According to GGA-PBEsol, Cd3ZnS4 [Pm] has a volume of 23.3 Å³ per atom. According to GFN1-xTB (tight binding), niobium disulfide [P-3m1] has a lowest optical phonon at the zone centre (negative if imaginary) of 136.4 cm⁻¹. According to LDA, CoNiSi2 [Pmc21] (at a pressure of 9 GPa) has a density of states within about 0.2 eV of the Fermi level of 0.333 states/eV per atom. According to HSEsol, scandium oxysulfide [P63/mmc] (uniaxial strain ∥ [1-100]: +0.5%) has a theoretical smallest direct gap of 3.700 eV. According to WC, PdMg [R-3m] has a density of states within about 0.2 eV of the Fermi level of 0.372 states/eV per atom and an energy relative to the CsCl type structure of 214.9 meV/atom. According to GGA-PBE, molybdenum phosphide [P63/mmc] (uniaxial strain ∥ [1-100]: -1.5%) (remark: doubtful) has a density of states at the Fermi level of 0.457 states/eV per atom. At the r²SCAN level, scandium tantalate [P21] (biaxially strained by +4.5% in the (100) plane) shows a theoretical band gap of 3.40 eV. At the GGA-PBE level, Sn2SSe [P4/mmm] (-0.8% uniaxial strain along [100]) shows an energy relative to the unstrained cell of 0.319 meV/atom and a uniaxial stress, positive in tension of -0.480 GPa. According to PBE+D3, LaAlSi [I41md] (biaxially strained by +2% in the (001) plane) has an energy relative to the unstrained cell of 7.666 meV/atom and a mean in-plane stress, positive in tension of 2.727 GPa. According to r²SCAN, MnCoSn4 [I422] (remark: not the ground state) has a density of states within about 0.2 eV of the Fermi level of 0.549 states/eV per atom, a spin polarisation near the Fermi level of -19.38 % and a largest spin moment on one atom of 3.363 μB. According to optB88-vdW, Al4PN3 [Cm] (remark: without LO-TO splitting) has a highest zone-center phonon frequency of 630 cm⁻¹. At the r²SCAN level, MgZnAsCl [P3m1] (at a pressure of 4.5 GPa) shows a lattice constant a of 4.520 Å, a lattice constant c of 4.898 Å, a density of 3.834 g/cm³, a mean distance to the nearest neighbour of 2.449 Å, a shortest distance from Zn to its first shell of neighbours of 2.449 Å and a longest distance from Zn to its first shell of neighbours of 2.449 Å. At the GGA-PBEsol level, TaNbN2 [Cm] (+2.4% uniaxial strain along [001]) shows a volume of 11.4 Å³ per atom. At the GGA-PBEsol level, SnGeO4 [Pmn21] shows a theoretical band gap of 0.63 eV. At the LDA level, Cu2CdSnO4 [P-3m1] (biaxially strained by -0.8% in the (11-20) plane) (remark: doubtful: the average over energy may be far from the value at the Fermi level itself, and can even change the other way) shows a density of states within about 0.2 eV of the Fermi level of 0.530 states/eV per atom. At the revPBE level, CrNbVN3 [P-62c] shows a density of states within about 0.4 eV of the Fermi level of 0.374 states/eV per atom, a spin polarisation near the Fermi level of 49.37 % and a largest spin moment on one atom of 1.605 μB. According to GGA-PBE, TiNbN2 [P4/mmm] has a lattice constant a of 3.074 Å, a lattice constant c of 4.322 Å, a density of 6.862 g/cm³, a mean distance to the nearest neighbour of 2.161 Å, a shortest distance from Ti to its first shell of neighbours of 2.161 Å and a longest distance from Ti to its first shell of neighbours of 2.174 Å. According to r²SCAN, CoFeF5 [P21/c] has a largest spin moment on one atom of 4.250 μB. At the RPBE level, Sb [Pm-3m] shows a volume of 30.9 Å³ per atom. Measurements on it find a volume of 31.55 Å³/atom (diffraction). At the GFN1-xTB (tight binding) level, GeSi3 [P21/m] (remark: without LO-TO splitting) shows a highest zone-center phonon frequency of 444 cm⁻¹. As measured, Si0.75Ge0.25 (diamond-type random alloy, Fd-3m) has a highest zone-centre phonon of 502 cm⁻¹ (film, 300 K, Raman scattering). According to GGA-PBEsol, Na2BaNCl [P4/mmm] has a density of 3.235 g/cm³, a mean distance to the nearest neighbour of 2.612 Å, a lattice constant a of 4.683 Å, a lattice constant c of 5.449 Å and a mean distance from the Cl site to its 12 nearest neighbours of 3.499 Å. At the GGA-PBEsol level, zinc-blende GaSb [F-43m] (+3% uniaxial strain along [111], other dimensions held) shows a lowest optical phonon at the zone centre (negative if imaginary) of 206.7 cm⁻¹. At the GGA-PBE level, TaNbSe5 [Pm] shows a volume of 28.7 Å³ per atom. At the GGA-PBEsol level, face-centered cubic nickel (AFM, alternating (001) planes) shows a largest spin moment on one atom of 0.000 μB and an energy relative to the ferromagnetic start of 51.72 meV per Ni atom. Experiment gives Ni (Fm-3m) an ordered moment of 0.6 μB (for Ni, reduced to saturation at 0 K).